DFT results

At the DFT-r2SCAN level, layered perovskite Sr2RuO4 (1 0 1) (outermost layer O, subsurface Sr) shows a work function of 3.72 eV.
According to DFT-r2SCAN, Y5Si3 (0001) in P6_3/mcm (outermost layer half a layer of Y, subsurface Y3Si3) has a work function of 2.35 eV. As measured, Y5Si3 (P63/mcm) has a work function of 3.5 eV.
At the DFT-HSE06 level, the V_As-C_As associate in c-BAs (remark: C_As–v_As(-1) can rearrange into a lower defect; C_As–v_As(-2) can rearrange into a lower defect; at or just beyond a band edge in HSE06) shows a transition level above valence band (-1/-2) of 1.88 eV and a transition level below conduction band (-1/-2) of -0.05 eV.
At the DFT-r2SCAN level, ScTa4B6 (0 0 1) in Cmmm (outermost layer half a layer of Ta2B4, subsurface ScTa2B2) shows a tensile surface stress averaged over directions of 2.6 N/m.